DFT results

| compound | symmetry | case | expt. | theory | remark | result |
|---|---|---|---|---|---|---|
| lithium rhodium aluminum oxide (Li2RhAlO4) | P-3m1 | - | - | MACE-MPA-0 (machine-learned potential) | - | frequency of the lowest Γ-point optical mode (negative values denote imaginary frequencies) -190.5 cm-1 |
| magnesium gallium arsenide (MgGa2As2) | R-3m | - | - | GGA-PBEsol | - | electronic DOS in a window of about ±0.2 eV centered on the Fermi energy 0.096 states/eV per atom |
| TiSi2O6 | C222 | uniaxial [010] strain of -2.4% | - | DFT-LDA | - | strain-induced change in total energy 2.105 meV per atom; uniaxial stress σ (positive in tension) -1.779 GPa |
| niobium tungsten carbide (Nb3WC2) | Cm | uniaxial [001] strain of -1% | - | r²SCAN | - | d_max from C to its first coordination shell 2.205 Å; ⟨ε⊥⟩ 0.257 % |
| Hg6SSe2Te3 | P3m1 | on the lattice of Cd6SSe2Te3 | - | PBE0 | doubtful: the k-mesh, or the interpolation on it, may be too coarse | theoretical smallest direct gap 0.548 eV |
| platinum germanide (Pt3Ge) | C2/m | under 12 GPa | - | GGA-PBEsol | - | unit cell dimension a 7.673 Å; b-axis length 7.670 Å; cell parameter along the c axis 5.416 Å; volumetric mass density 19.04 g/cc; mean nearest-neighbour (NN) spacing 2.475 Å; shortest Ge–neighbor distance in the first coordination shell 2.427 Å |
| BaSrOS | P4/mmm | - | - | DFT-LDA | - | theoretical energy band gap 1.61 eV |
| ordered Hg0.25Zn0.75Se0.5Te0.5 | Pmm2 | uniaxial [100] strain of +1.5% | - | r²SCAN | - | strain-induced change in total energy 1.035 meV per atom; uniaxial stress σ (positive in tension) 0.934 GPa |
| TaLi2SbO6 | R3 | - | - | GW (G0W0 from PBE) | - | theoretical smallest direct gap 5.091 eV |
| α-quartz silica | - | under 6 GPa | SiO2 (P3221) at ambient pressure: volume = 12.56 Å³/atom (diffraction) | non-SCC DFTB (tight binding) | - | V/N 10.7 Å3/atom |
| ordered SnSi1.5Ge1.5C | R3m | ε_biax = +1.2% in the (0001) plane | - | GGA-PBEsol | - | unit cell dimension a 3.785 Å; cell parameter along the c axis 46.83 Å; volumetric mass density 4.831 g/cc; mean nearest-neighbour (NN) spacing 2.209 Å; shortest Sn–neighbor distance in the first coordination shell 2.173 Å; d_max from Sn to its first coordination shell 2.292 Å |
| tin silicide (Sn7Si5) | C2 | - | - | GGA-PBEsol | - | formation energy per atom 0.12 eV per atom |
| cerium yttrium scandium oxide (Ce2YScO6) | P3m1 | shear strain of +4.5% between the [0001] and [1-100] directions | - | GGA-PBEsol | - | mean nearest-neighbour (NN) spacing 2.220 Å; shortest O–neighbor distance in the first coordination shell 2.020 Å; d_max from O to its first coordination shell 3.051 Å |
| MoCr4CAs4 | P3m1 | - | - | SCAN | - | electronic DOS in a window of about ±0.2 eV centered on the Fermi energy 0.501 states/eV per atom |
| ordered ZrGe0.5Si0.5O4 | P3 | under uniaxial strain of +1.5% in the [11-20] direction, other dimensions fixed | - | HSE06@PBE | - | theoretical smallest direct gap 6.288 eV |
| ordered W0.5Mo0.5Te2 | P-6m2 | ε_biax = -1.5% in the (0001) plane | - | DFT-LDA | - | V/N 23.3 Å3/atom |
| ordered Li4Si0.5Ge0.5O4 | Amm2 | uniaxial [010] strain of +1.6% | - | PBE+D3(BJ) | - | reciprocal of the direction-averaged inverse hole effective mass 2.673 m_e |
| CoCuIr4O8 | F-43m | - | - | r²SCAN | doubtful | electronic DOS in a window of about ±0.4 eV centered on the Fermi energy 0.367 states/eV per atom; spin polarisation in the vicinity of the Fermi level -30.77 % |
| SrCl2 | P42/mnm | - | - | r²SCAN | - | ω_max(Γ) of the simulation cell 233.3 cm-1; total energy with respect to the Pnnm structure 1.12 meV per atom |
| ScGaN2 | R-3m | - | - | GGA-PBEsol | - | reciprocal of the direction-averaged inverse hole effective mass 0.631 m_e |
| HfTaCSi | R3m | - | - | GGA-PBEsol | - | electronic DOS in a window of about ±0.2 eV centered on the Fermi energy 0.608 states/eV per atom; ⟨vF⟩ 4.235 10⁵ m/s |
| LaCu2In intermetallic | Fm-3m | under uniaxial strain of -4.5% in the [111] direction, other dimensions fixed | - | WC | without LO-TO splitting | top zone-centre optical mode 192 cm-1 |
| boron nitride (BN) | Fmm2 | uniaxial [100] strain of -2.4% | - | rev-vdW-DF2 | - | d_max from N to its first coordination shell 1.448 Å; ⟨ε⊥⟩ 0.440 % |
| ordered NbWS3.5Se0.5 | Pm | uniaxial [100] strain of -3.6% | - | PBE+D3(BJ) | doubtful | electronic DOS in a window of about ±0.4 eV centered on the Fermi energy 0.451 states/eV per atom |
| hafnium niobium titanium oxide (HfNbTi2O8) | Pmmm | ε_biax = +1% in the (001) plane | - | SevenNet-0 (machine-learned potential) | - | strain-induced change in total energy 3.242 meV per atom; avg. in-plane stress (+ = tension) 4.393 GPa |
| HFeO2 | P-1 | - | - | rSCAN | - | magnetic moment 0.00 Bohr magnetons per atom |
| ZnPbSSe | P3m1 | uniaxial [0001] strain of +3% | - | rev-vdW-DF2 | - | V/N 25.1 Å3/atom |
| Cd5Zn3S7Se | P3m1 | - | - | Stillinger-Weber (force field) | - | frequency of the lowest Γ-point optical mode (negative values denote imaginary frequencies) 31.15 cm-1 |
| HfSiC2 | P-4m2 | - | - | GGA-PBE | - | G_Hill 48.42 GPa; isotropic Young's modulus in the Voigt–Reuss–Hill (VRH) scheme 132.9 GPa; elastic stiffness c11 325.5 GPa; elastic stiffness c12 61.35 GPa; elastic stiffness c13 125.8 GPa; elastic stiffness c33 288.2 GPa |
| ordered Mo0.5W0.5N | Pmm2 | - | - | DFT-LDA | - | electronic DOS in a window of about ±0.2 eV centered on the Fermi energy 0.500 states/eV per atom; ⟨vF⟩ 5.514 10⁵ m/s |
| Co3NiCu intermetallic | R3m | uniaxial [0001] strain of -1.6% | - | GGA-PBEsol | - | unit cell dimension a 2.462 Å; cell parameter along the c axis 29.91 Å; volumetric mass density 9.486 g/cc; mean nearest-neighbour (NN) spacing 2.414 Å; shortest Cu–neighbor distance in the first coordination shell 2.462 Å; d_max from Cu to its first coordination shell 2.501 Å |
| cubic magnesium stannide | - | - | shear modulus = 34.2 GPa (Voigt average from measured stiffnesses), C11 = 82.4 GPa (sound velocities), C12 = 20.8 GPa (300 K), C44 = 36.6 GPa (sound velocities) | MS2 | - | G_Hill 26.47 GPa; isotropic Young's modulus in the Voigt–Reuss–Hill (VRH) scheme 66.31 GPa; elastic stiffness c11 74.11 GPa; elastic stiffness c12 29.93 GPa; elastic stiffness c44 29.87 GPa; Poisson's ratio (Hill) 0.253 |